First-principles data

We ran DFT (PBEsol) on ZnTe (zinc telluride) (1 GPa) and found that its harmonic mean of the directional hole effective masses is 0.187 m₀, its VRH shear modulus G is 24.54 GPa, its E_Hill is 64.16 GPa, its C11 is 76.37 GPa and its C12 is 45.00 GPa. When ZnTe (F-43m) at ambient pressure is measured, the shear modulus is 23.4 GPa and the Young's modulus is 61.1 GPa. When ZnTe (cubic, F-43m) at ambient pressure is measured, the C11 is 71.3 GPa and the C12 is 40.7 GPa. When ZnTe (zinc blende, F-43m) at ambient pressure is measured, the hole mass is 0.6 m_e (single value). When SrCd2Sb2 (P-3m1) (on the lattice of SrZn2Sb2) is calculated with DFT (PBEsol), the calculated band gap is 0.38 eV. We ran EAM (force field) on TiMoCu2 (P-6m2) (remark: doubtful: it relaxed to a cell whose proportions differ from the given one's by over 8%) and found that its atomic volume is 15.1 Å3/atom. We ran PET-OMat-S (machine-learned potential) on HfSnTiN3 (I4mm) and found that its atomic volume is 12.0 Å3/atom. When MgZnSe2 (R3m) is calculated with optB88-vdW, the enthalpy of formation is -0.99 eV/atom. When rock-salt SrS (Fm-3m) (+3.6% uniaxial strain along [111]) is calculated with r2SCAN meta-GGA, the calculated smallest direct gap is 3.365 eV. Measurements on unstrained SrS (NaCl structure, Fm-3m) find a smallest direct gap of 4.83 eV (2 K, at X). When B2 TiRu (Pm-3m) is calculated with DFT-LDA, the DOS within ~0.4 eV of E_F is 0.296 states/eV per atom. We ran DFT (PBE) on InBN2 (P-4m2) and found that its electron band mass is 0.15 m₀. We ran GFN1-xTB (tight binding) on 2H-MoSSe (P63mc) (remark: doubtful: it relaxed to a cell whose proportions differ from the given one's by over 8%) and found that its atomic volume is 18.9 Å3/atom. When Rb3KI4 (Pm-3m) is calculated with DFT (PBEsol), the electron band mass is 0.33 m₀. When bcc elemental sodium is calculated with PET-OMAD-S (machine-learned potential), the Poisson's ratio (Voigt–Reuss–Hill average) is 0.377. When it is measured, the Poisson's ratio is 0.34 (bcc, 298 K). When cubic ruthenium diselenide is calculated with PET-OMAD-S (machine-learned potential), the atomic volume is 17.2 Å3/atom. In experiments on it, the volume is 17.41 Å³/atom (diffraction).